rhombohedral AlGaInO₆Sc (space group R3) by LDA (remark: doubtful) => hole mass (harmonic mean over directions) 1.877 m_e
fergusonite NbO₄Y, (110) facet, film thickness 9.6 Å by GGA-PBE => electron affinity 1.9 eV
tetragonal LaC2 (space group I4/mmm) by GGA-PBE (remark: doubtful: it includes the strain energy of another functional's geometry) => energy of formation -0.2 eV/atom; vs measured: formation enthalpy -17 kcal/mol (298 K)
ordered Sn₀.₅Si₀.₂₅Ge₀.₂₅Se₂, 2D sheet by GGA-PBE => electron affinity 5.6 eV
ferroelectric LiO₃Ta (space group R3c), neutral Li_Ta, 40-atom host supercell, chemical potentials taken from the elemental phases by GGA-PBEsol (remark: doubtful: it includes the strain energy of another functional's geometry) => defect formation energy 14.1 eV
CaSeO4 (space group I41/a), (001) surface, 11.6 Å film by HSE06@PBE => computed band gap 5.5 eV
tetragonal MoNiO₆Sr₂ by GGA-PBE (remark: not the ground state) => volume 12 Å³/atom; vs measured: volume 12.16 Å³/atom (diffraction)
trigonal ordered CuS₀.₅Se₀.₅ (space group P3m1), neutral V_S (site 2 of 3), 36-atom supercell by GGA-PBE => mean outward shift of the defect site's first shell of neighbours 0.452 Å, largest shift of a host atom 0.743 Å
tetragonal ordered Hf₀.₅Zr₀.₂₅Ti₀.₂₅CuSi₂ (space group I4mm) by GGA-PBE => volume 15 Å³/atom
orthorhombic Co₉Cu (space group Amm2) by MACE-MPA-0 (machine-learned potential) => energy of formation 0.0 eV/atom
Co2PdNi2 (space group I4mm) by MACE-MPA-0 (machine-learned potential) => shear modulus (Hill average) 99.20 GPa, Young's modulus (Hill average) 255.4 GPa, elastic constant C11 349.6 GPa, elastic constant C12 94.83 GPa, elastic constant C13 156.1 GPa, elastic constant C33 287.6 GPa
InGa2Al2As5 (space group Cm), (010) surface, 6.2 Å film by r²SCAN (remark: doubtful: it includes the strain energy of another functional's geometry) => surface energy 0.8 J/m2
ZrTa3C4 (space group Pm-3m) by LDA => density of states within about 0.4 eV of the Fermi level 0.308 states/eV per atom
6H-perovskite Ba₃LiO₉Ru₂, Pt_Ru, sublattice concentration 1/4 by r²SCAN (remark: not the ground state; doubtful) => density of states within about 0.4 eV of the Fermi level 0.317 states/eV per atom, spin polarisation near the Fermi level 88.87 %
cubic NbRu₂Ti (space group Fm3̄m) by GGA-PBEsol => density of states within about 0.4 eV of the Fermi level 0.810 states/eV per atom
Pt (space group Fm-3m), (110) surface, 15.2 Å film by GGA-PBEsol => density of states within about 0.2 eV of the Fermi level 1.834 states/eV per atom